Calculated properties

Within r2SCAN, orthorhombic calcium titanate (space group Pnma) is found to have an electronic dielectric permittivity ε<sub>el</sub> (r2SCAN meta-GGA) of 5.64. As measured, it has an electronic permittivity of 6.3 (perovskite).
BaCa3Ti4O12 (space group P4/mmm) was studied in r²SCAN+U, where its computed band-gap energy equals 2.39 eV.
copper zinc silicon sulfide (space group Pmn2<sub>1</sub>) was studied in HSE06 with spin-orbit coupling where it matters, averaged at 300 K, over all directions, where its direction-averaged hole mass from HSE06 equals 1.05 m_e.
Within r2SCAN, Cd16MnSi15N32 (space group P1) is found to have an incompressibility of 187 GPa.
bismuth orthoborate (space group P2<sub>1</sub>/c) was studied in the study of doping limits (r²SCAN, against HSE06's band edges), where its p-type pinning energy relative to the VBM equals 0.76 eV.
LiPd2Sb2 (space group C2/m) was studied in r2SCAN, where its magnetization M equals 0.00 μB per atom.
Within r2SCAN, a (010) slab of Hf<sub>5</sub>Zr<sub>3</sub>N<sub>2</sub> (space group Ibam) is found to have a vacuum work function of 3.79 eV.
Within HSE06, Ge<sub>2</sub>ON<sub>2</sub> (space group Cmc2<sub>1</sub>) is found to have a computed band-gap energy of 4.37 eV.
Fe<sub>2</sub>CoB<sub>2</sub> (space group P4/mbm) was studied in r2SCAN, where its site magnetic moment (max.) equals 2.36 Bohr magnetons, its volume magnetization μ<sub>0M</sub> equals 1.68 T, its abs((N_↑ − N_↓)/(N_↑ + N_↓)) at E<sub>F</sub> equals 45 % and its energy advantage of parallel spin alignment over the best alternative arrangement equals 116 meV per magnetic atom.
rock-salt rubidium fluoride was studied in r2SCAN, where its magnetization M equals 0.00 μB per atom.
orthorhombic perovskite HoGaO<sub>3</sub> was studied in r2SCAN, where its average volume per atom equals 10.8 Å^3/atom.
Within r²SCAN+rVV10, AgAuTe4 (space group P2/c) is found to have an incompressibility of 36 GPa. Experiment gives AgAuTe4 (P2/c) a bulk modulus of 41.1 GPa (low-pressure monoclinic P2/c, single crystal, 300 K, high-pressure XRD).
Within r²SCAN+rVV10, CuAu-ordered copper indium sulfide is found to have a density of 4.81 g/cm3, an energy above the convex hull of competing phases of -32 meV atom⁻¹ and a cohesive energy E<sub>c</sub> of 3.87 eV per atom. In the lab, CuInS2 (chalcopyrite, I-42d) shows a density of 4.75 g/cm³.
A (10-1) slab of Ca<sub>2</sub>TiWO<sub>6</sub> (space group P2<sub>1</sub>/c) was studied in r²SCAN+U+rVV10, where its E<sub>surf</sub> equals 1.51 J/m².
Within r²SCANh, Zr<sub>2</sub>SiN (space group P6<sub>3</sub>/mmc) is found to have a density of 6.06 g/cm3 and an energy above the convex hull of competing phases of 247 meV atom⁻¹.
Within r2SCAN, a (310) slab of CaThMn<sub>4</sub>Ge<sub>4</sub> (space group Cmmm) is found to have an E<sub>surf</sub> of 1.17 J/m².
Within HSE06, aluminum telluride (space group Cc) is found to have a computed lowest direct bandgap of 2.25 eV. Experimentally, Al2Te3 (hexagonal, P63mc) has a band gap of 2.3 eV.
double perovskite Ba<sub>2</sub>ScSbO<sub>6</sub> was studied in HSE06, where its computed lowest direct bandgap equals 5.49 eV. Experiment gives it a band gap of 4.2 eV (powder, diffuse reflectance).
Within r²SCAN+rVV10, AgAl<sub>3</sub>As<sub>2</sub>Te<sub>2</sub> (space group Pm) is found to have an average volume per atom of 26.2 Å^3/atom.
Chevrel-phase Mo<sub>3</sub>S<sub>4</sub> was studied in r²SCAN+rVV10, where its magnetization M equals 0.00 μB per atom.
LaAl<sub>2</sub>Si<sub>2</sub> (space group P-3m1) was studied in r²SCAN+rVV10, where its G equals 44 GPa and its Young modulus equals 111 GPa.
Within HSE06, BeZn<sub>15</sub>Ge<sub>16</sub>P<sub>32</sub> (space group I-4) is found to have a computed band-gap energy of 1.90 eV.
Within r2SCAN, Heusler Rh<sub>2</sub>MnGe is found to have an average volume per atom of 13.8 Å^3/atom.
bismuth tungstate (space group C2/m) was studied in HSE06, where its computed lowest direct bandgap equals 3.40 eV and its bandgap calculated with spin–orbit coupling (SOC) equals 3.04 eV.